First-principles data

Compound, Symmetry, Case, Theory, Result
Hf6CoBi2, "P-62m, No. 189", -, r²SCAN, magnetization M 0.0 μB/atom
Sr4Ca11CrO16, "I4/mmm, No. 139", -, r²SCAN0, computed band gap E_g 4.2 eV
κ-Co3AlC(110) slab, -, -, r²SCAN, workfunction 4.5 eV
Hf4GaC3, "P6_3/mmc, No. 194", neutral gallium vacancy, r²SCAN, vacancy-induced change in total magnetic moment 0.00 μ_B
CrB-type nickel monoboride, -, -, r²SCAN, shear elastic modulus 121 GPa; Young's modulus 318 GPa
Hf3SnO8, "P-1, No. 2", -, r²SCAN, self-trapping energy for holes 0.61 eV; ε_STH − ε_VBM 1.61 eV; O-site self-trapped hole (STH) level above the valence band edge 1.61 eV
BaLa4Ag5, "P4/mmm, No. 123", -, r²SCAN, formation energy -0.2 eV/atom
Tl4Mo5O17, "P-1, No. 2", -, DD-r²SCANH with spin-orbit coupling, minimum direct energy gap less the fundamental gap with the dielectric-dependent hybrid DD-r²SCANH 0.05 eV
Y15TiO16(O2)8, Cm, -, r²SCAN, volume 13 Å^3/atom
Hf3FeN, Cmcm, (011) surface, r²SCAN, γ_surf 2.1 J/m2
Mg30CoVO32, P4/mmm, -, r²SCAN+U, largest atomic magnetic moment 2.58 μ_B; μ_0M 0.00 T; min(E_non-FM) − E_FM -4 meV per magnetic atom
SrRuF6, "P-1, No. 2", -, HSE, computed minimum direct energy gap 2.61 eV
Ta2V3Si, "P6_3/mmc, No. 194", -, r²SCAN, shear elastic modulus 76 GPa; Young's modulus 203 GPa
Ba15Cu8CoO24, "P1, No. 1", -, r²SCAN+U, magnetization M 0.0 μB/atom
Pd2BiSb(11-20) slab, "P-6m2, No. 187", -, r²SCAN+rVV10, workfunction 4.6 eV
Sc5Ga2Sb, Cmcm, -, r²SCAN, magnetization M 0.0 μB/atom
Ga2Si2O7, P21/c, -, r²SCAN, low-frequency dielectric constant 8
perovskite cesium calcium fluoride, -, -, "a hybrid's calculation of manganese's light (HSE06 ΔSCF on r²SCAN+U's structure, scaled to measurement)", luminescence energy of divalent manganese 2.279 eV
FeSn23Ge8Te32, "Cm, No. 8", -, r²SCAN+rVV10, volume 31 Å^3/atom
Ti2Rh, "I4/mmm, No. 139", -, r²SCAN, "transport spin polarisation P_t (negative for minority spin) 0.00 %; ω_p,min over all directions 3.25 eV; maximum directional plasma frequency ω_p,max 4.29 eV; ρ_0λ 15.0 10⁻¹⁶ Ω m²; ρλ along the best axis 13.0 10⁻¹⁶ Ω m²; resistivity × electron MFP, worst axis 21.9 10⁻¹⁶ Ω m²"
Fe2Zn5, "C2/m, No. 12", -, r²SCAN, volume 13 Å^3/atom
BiInSe, "Pnma, No. 62", -, HSE, "valence band complexity factor N_v*K* from HSE06 5.6; HSE06 hole effective mass along the lightest direction 0.11 m_0; largest principal hole effective mass (HSE06) 1.13 m_0; smallest HSE06-calculated vertical energy distance from the hole band to the next band near the VB edge 0.03 eV; assured N_v*K* for holes (HSE06) 5.6; assured m*_DOS,h (HSE06) 0.87 m_0"
Sc2TiPt3, "Immm, No. 71", -, r²SCAN+rVV10, surface energy for the energetically favored orientation and termination 1.51 J/m2; WF of the most easily formed facet in its most stable termination 3.74 eV
Li7NbO6, "R3, No. 146", -, HSE, computed band gap E_g 5.4 eV
TlCaHfF7, Cmcm, -, DD-RSH-CAM with spin-orbit coupling, offset of the lowest direct gap above the band gap calculated with DD-RSH-CAM 0.05 eV
NdCu4Si2, "P4_2/mnm, No. 136", -, r²SCAN, shear elastic modulus 35 GPa; Young's modulus 96 GPa
La2Ge3, "P-1, No. 2", -, r²SCAN, magnetization M 0.0 μB/atom
AgMg2GaTe4, "I-42m, No. 121", -, r²SCANh, computed band gap E_g 2.3 eV
K2GeAs2, Ibam, -, HSE06+D3, magnetization M 0.0 μB/atom
Cu3Sn, "Pmmn, No. 59", -, optB88-vdW, magnetization M 0.0 μB/atom
Pr2Ti2O7 (praseodymium titanate), "Fd-3m, No. 227", -, HSE, formation energy -3.4 eV/atom
Lu2MoO6(110) slab, "C2/c, No. 15", "atoms: as cut, against: SiC", "HSE06, as a correction to r²SCAN", ionization potential from the HSE06 hybrid functional 10.94 eV; depth of the HSE06 conduction band minimum below the vacuum level 7.50 eV